We ran PBE+D3(BJ) on a freestanding sheet of HfSn4S10 (space group #12) (N = 2 layers) (remark: doubtful: the k-mesh, or the interpolation on it, may be too coarse) and found that its ionization energy is 6.65 eV.
We ran RPBE on the (001) surface of GeSiO4 (space group P2/c) (4.7 Å film) and found that its ionization energy is 7.73 eV.
We ran PBEsol+D3 on the (110) facet of 3C-silicon carbide (space group #216) (d_slab = 9.2 Å, hydrogen termination) and found that its ionization energy is 5.08 eV.
When a sheet of SbGaSe2Te is calculated with HSE06@PBE (remark: doubtful), the ionization energy is 4.55 eV.
When the (10-10) facet of Ga3PAs2 (space group #186) (slab thickness = 3.4 Å) is calculated with PBEsol, the ionization energy is 5.32 eV.
We ran r2SCAN on the (111) surface of PbF2 (space group Fm-3m) (17.0 Å film) and found that its ionization energy is 6.76 eV.
We ran rSCAN on the (11-20) facet of HgCd2S2Se (space group #156) (slab thickness = 8.4 Å) and found that its ionization energy is 6.01 eV.
We ran PBE on the (001) facet of guanajuatite (bismuth selenide) (slab thickness = 17.1 Å) and found that its ionization energy is 5.30 eV.
When the (001) facet of potassium fluoride (space group #225) (slab thickness = 15.9 Å) is calculated with SCAN, the ionization energy is 6.40 eV. As measured, KF (Fm-3m) has an ionisation energy of 10.44 eV (photoelectric threshold).
We ran HSE06@PBE on the (10-10) facet of Mg3SSe2 (space group #164) (slab thickness = 13.1 Å) and found that its ionization energy is 5.09 eV.
When the (110) facet of c-boron phosphide (slab thickness = 6.4 Å) is calculated with HSE06@PBE, the ionization energy is 6.21 eV.
We ran r2SCAN on the (010) facet of In2Ga2AlP5 (space group #8) (slab thickness = 7.9 Å) and found that its ionization energy is 5.62 eV.
We ran LDA on the (11-20) facet of GaAlNP (space group #156) (slab thickness = 7.0 Å) and found that its ionization energy is 5.42 eV.
When the (110) facet of LaSO (space group #64) (slab thickness = 8.1 Å) is calculated with PBE, the ionization energy is 3.79 eV.
When a freestanding sheet of monoclinic indium monoselenide (N = 2 layers) is calculated with PBE+D3(BJ), the ionization energy is 5.45 eV.
We ran rVV10 on a freestanding sheet of herzenbergite (tin monosulfide) (N = 3 layers) and found that its ionization energy is 4.72 eV. Measurements on SnS (Pnma) find an ionisation energy of 4.71 eV (single crystal, 300 K, XPS).
We ran LDA on the (11-20) surface of GaAl3O6 (space group R-3) (9.8 Å film) and found that its ionization energy is 8.04 eV.
When the (110) surface of rutile TiO2 (space group P42/mnm) (12.9 Å film) is calculated with LDA, the ionization energy is 7.71 eV. In the lab, the (110) surface of TiO2 (P42/mnm) shows an ionisation energy of 8.2 eV ((110) face).
When a (11-20) film of ScInN2 (about 7 Å thick, with Y for the outermost Sc) is calculated with r2SCAN+rVV10, the ionization energy is 4.25 eV.
We ran HSE06@PBE on a freestanding sheet of 2H beta-gallium selenide (1-layer slab) and found that its ionization energy is 6.29 eV. As measured, GaSe (phase not stated) has an ionisation energy of 5.4 eV.
We ran PBE on the (11-20) facet of Cd2SSe (space group #160) (slab thickness = 8.6 Å) and found that its ionization energy is 5.87 eV.
We ran rev-vdW-DF2 on a sheet of Si3H (space group P-3m1) (1 layer) and found that its ionization energy is 4.83 eV.
When the (100) facet of sodium zinc antimonide (space group #129) (slab thickness = 11.0 Å) is calculated with LDA, the ionization energy is 3.51 eV.
When the (11-20) surface of B3PAsSb (space group P3m1) (6.8 Å film) is calculated with LDA, the ionization energy is 5.30 eV.
When the (11-20) facet of Al2GaP2As (space group #156) (slab thickness = 3.9 Å) is calculated with LDA, the ionization energy is 5.94 eV.
We ran PBEsol on the (100) facet of In2TeS (space group #31) (slab thickness = 8.4 Å) and found that its ionization energy is 5.35 eV.
When the (11-20) facet of yttrium orthoaluminate (space group #167) (slab thickness = 10.5 Å) is calculated with HSE06@PBE, the ionization energy is 7.83 eV.
When the (001) facet of arsenopyrite iron arsenic sulfide (slab thickness = 5.3 Å) is calculated with PBEsol (remark: doubtful), the ionization energy is 4.92 eV.
We ran PBEsol on the (11-20) facet of BeSiP2 (space group #160) (slab thickness = 7.2 Å) and found that its ionization energy is 5.49 eV.
When the (11-20) facet of B3As2Sb (space group #156) (slab thickness = 3.5 Å) is calculated with HSEsol, the ionization energy is 5.77 eV.
We ran PBEsol+D3 on a freestanding sheet of Al2SeS (space group #160) (N = 3 layers) (remark: doubtful) and found that its ionization energy is 6.02 eV.
We ran HSE06@PBE on the (0001) facet of α-quartz silica (space group #154) (slab thickness = 10.9 Å) and found that its ionization energy is 9.72 eV. When SiO2 (amorphous) is measured, the ionisation energy is 9.4 eV.